Simulation summary

MgLa₂SiO₆ (No. 12); r²SCAN; theoretical density 6.400 g/cm^3; average nearest-neighbor distance 1.955 Å; cell length a 9.322 Å; lattice parameter b 5.379 Å; unit-cell parameter c 5.408 Å; β angle of the conventional unit cell 125.4 deg
ZrCdNAs (No. 166); GGA-PBEsol; theoretical density 7.022 g/cm^3; average nearest-neighbor distance 2.330 Å; cell length a 3.852 Å; unit-cell parameter c 32.30 Å; average nearest-neighbor distance at the 4-coordinate Zr site 2.207 Å
Mg₂Hg₄Se₃S₃ (No. 1); HSE06; theoretical density 6.186 g/cm^3; average nearest-neighbor distance 2.528 Å; cell length a 7.288 Å; lattice parameter b 7.289 Å; unit-cell parameter c 7.299 Å; average distance from S to its 4 nearest neighbors 2.530 Å
Al2SbAs (P4/mmm); r²SCAN; theoretical density 4.957 g/cm^3; average nearest-neighbor distance 2.757 Å; average distance from As to its 6 nearest neighbors 2.759 Å; average distance from Sb to its 6 nearest neighbors 2.759 Å
NaAlSbH (No. 186); HSE06; theoretical density 3.200 g/cm^3; average nearest-neighbor distance 2.140 Å; cell length a 4.299 Å; unit-cell parameter c 11.20 Å; average nearest-neighbor distance at the 3-coordinate Sb site 2.661 Å
Zr₄NiGa (No. 97); r²SCAN; theoretical density 7.075 g/cm^3; average nearest-neighbor distance 2.747 Å; cell length a 6.721 Å; unit-cell parameter c 5.126 Å; average nearest-neighbor distance at the 10-coordinate Ga site 2.783 Å
TiSe (No. 123); r²SCAN; theoretical density 6.418 g/cm^3; average nearest-neighbor distance 2.773 Å; cell length a 3.201 Å; unit-cell parameter c 3.203 Å; average nearest-neighbor distance at the 2-coordinate Se site 2.773 Å
Mg3Sc (P63/mmc); r²SCAN; theoretical density 2.144 g/cm^3; average nearest-neighbor distance 3.152 Å; cell length a 6.431 Å; unit-cell parameter c 5.097 Å; average nearest-neighbor distance at the 12-coordinate Sc site 3.185 Å
Li₂AlInSe₄ (No. 82); r²SCAN; theoretical density 3.959 g/cm^3; average nearest-neighbor distance 2.461 Å; cell length a 5.931 Å; unit-cell parameter c 11.24 Å; average nearest-neighbor distance at the 4-coordinate In site 2.598 Å
Ga₃Al₂AsN₂P₂ (No. 8); GGA-PBEsol; theoretical density 4.347 g/cm^3; average nearest-neighbor distance 2.082 Å; cell length a 18.77 Å; lattice parameter b 3.586 Å; unit-cell parameter c 5.038 Å; β angle of the conventional unit cell 105.4 deg
NaH (P63/mmc); r²SCAN; theoretical density 1.427 g/cm^3; average nearest-neighbor distance 2.411 Å; cell length a 3.318 Å; unit-cell parameter c 5.856 Å; average nearest-neighbor distance at the 6-coordinate Na site 2.411 Å [measured: NaH (rock-salt, Fm-3m): density 1.396 g/cm³]
AgZnAlS3 (Cm); HSE06; theoretical density 3.918 g/cm^3; average nearest-neighbor distance 2.307 Å; cell length a 12.96 Å; lattice parameter b 3.804 Å; unit-cell parameter c 5.667 Å; β angle of the conventional unit cell 115.9 deg
Sr₂Zr₃O₈ (No. 12); HSE06; theoretical density 4.808 g/cm^3; average nearest-neighbor distance 2.133 Å; cell length a 11.85 Å; lattice parameter b 6.561 Å; unit-cell parameter c 5.481 Å; β angle of the conventional unit cell 110.8 deg
CsRb₂KF₄ (No. 44); r²SCAN; theoretical density 3.720 g/cm^3; average nearest-neighbor distance 2.616 Å; cell length a 3.785 Å; lattice parameter b 6.998 Å; unit-cell parameter c 14.12 Å; average nearest-neighbor distance at the 4-coordinate K site 2.480 Å
AlBiO₃ (No. 12); r²SCAN; theoretical density 7.746 g/cm^3; average nearest-neighbor distance 1.935 Å; cell length a 9.666 Å; lattice parameter b 3.876 Å; unit-cell parameter c 6.581 Å; β angle of the conventional unit cell 99.08 deg [measured: AlBiO3 (perovskite, R3c): density 8.201 g/cm³ (from unit-cell volume)]
SnBeSe₂ (No. 186); r²SCAN+rVV10; theoretical density 5.052 g/cm^3; average nearest-neighbor distance 2.399 Å; cell length a 3.745 Å; unit-cell parameter c 15.46 Å; average nearest-neighbor distance at the 4-coordinate Be site 2.280 Å
CuHfP₂ (No. 129); r²SCAN; theoretical density 8.538 g/cm^3; average nearest-neighbor distance 2.508 Å; cell length a 3.574 Å; unit-cell parameter c 9.258 Å; average nearest-neighbor distance at the 8-coordinate Hf site 2.699 Å
YNbO₄ (No. 65); HSE06; theoretical density 5.178 g/cm^3; average nearest-neighbor distance 2.013 Å; cell length a 6.881 Å; lattice parameter b 7.118 Å; unit-cell parameter c 3.219 Å; average nearest-neighbor distance at the 6-coordinate Y site 2.239 Å [measured: YNbO4 (C2/c): density 5.52 g/cm³]
WCoIrRh (No. 119); r²SCAN; theoretical density 16.34 g/cm^3; average nearest-neighbor distance 2.672 Å; cell length a 3.831 Å; unit-cell parameter c 7.451 Å; average nearest-neighbor distance at the 12-coordinate Co site 2.684 Å
Hf₆CNO (No. 149); r²SCAN; theoretical density 13.21 g/cm^3; average nearest-neighbor distance 2.250 Å; cell length a 5.608 Å; unit-cell parameter c 5.136 Å; average distance from N to its 6 nearest neighbors 2.243 Å; average distance from C to its 6 nearest neighbors 2.255 Å
Y₃TaS₇ (No. 63); r²SCAN; theoretical density 4.377 g/cm^3; average nearest-neighbor distance 2.545 Å; cell length a 8.868 Å; lattice parameter b 12.64 Å; unit-cell parameter c 9.100 Å; mean first-shell distance at the S site 2.615 Å
KBaBi (No. 216); r²SCAN; theoretical density 4.372 g/cm^3; average nearest-neighbor distance 3.623 Å; cell length a 8.366 Å; average nearest-neighbor distance at the 8-coordinate Bi site 3.623 Å
Nb₅In (No. 189); GGA-PBEsol; theoretical density 8.757 g/cm^3; average nearest-neighbor distance 2.922 Å; cell length a 5.085 Å; unit-cell parameter c 4.906 Å; average nearest-neighbor distance at the 12-coordinate Nb site 2.957 Å
MgSnSe₂ (No. 166); r²SCAN; theoretical density 5.173 g/cm^3; average nearest-neighbor distance 2.839 Å; cell length a 4.068 Å; unit-cell parameter c 20.22 Å; average nearest-neighbor distance at the 6-coordinate Mg site 2.782 Å
Li6SbO5I (F-43m); r²SCAN; theoretical density 3.661 g/cm^3; average nearest-neighbor distance 2.029 Å; cell length a 8.759 Å; average nearest-neighbor distance at the 4-coordinate Sb site 1.875 Å
RhMn (No. 221); r²SCAN; theoretical density 9.494 g/cm^3; average nearest-neighbor distance 2.617 Å; cell length a 3.022 Å; average nearest-neighbor distance at the 8-coordinate Mn site 2.617 Å [measured: a = 3.044 Å]
Cs₂HfCl₆ (No. 225); r²SCAN; theoretical density 3.780 g/cm^3; average nearest-neighbor distance 2.737 Å; cell length a 10.49 Å; average distance from Cs to its 12 nearest neighbors 3.712 Å [measured: density 3.9 g/cm³ (single crystal), a = 10.299 Å (12 K, powder X-ray diffraction)]
FeSi (No. 194); r²SCAN; theoretical density 4.392 g/cm^3; average nearest-neighbor distance 2.268 Å; cell length a 4.019 Å; unit-cell parameter c 4.537 Å; smallest separation between any iron atom and another atom 2.268 Å [measured: FeSi (P213): density 6.1 g/cm³]
Ta₂TiNi₆Al₃ (No. 71); r²SCAN; theoretical density 9.043 g/cm^3; average nearest-neighbor distance 2.553 Å; cell length a 4.183 Å; lattice parameter b 5.892 Å; unit-cell parameter c 12.56 Å; average distance from Ti to its 8 nearest neighbors 2.559 Å
C15 LaCo2 (Fd-3m); r²SCAN; theoretical density 8.650 g/cm^3; average nearest-neighbor distance 2.742 Å; cell length a 7.333 Å; average nearest-neighbor distance at the 6-coordinate Co site 2.593 Å [measured: a = 7.449 Å]
MoCo₂Au₂ (No. 164); r²SCAN; theoretical density 13.51 g/cm^3; average nearest-neighbor distance 2.680 Å; cell length a 2.760 Å; unit-cell parameter c 11.32 Å; average nearest-neighbor distance at the 12-coordinate Co site 2.725 Å
YInSe₂ (No. 38); GGA-PBEsol; theoretical density 6.440 g/cm^3; average nearest-neighbor distance 2.783 Å; cell length a 4.237 Å; lattice parameter b 3.986 Å; unit-cell parameter c 11.04 Å; average nearest-neighbor distance at the 9-coordinate Y site 3.047 Å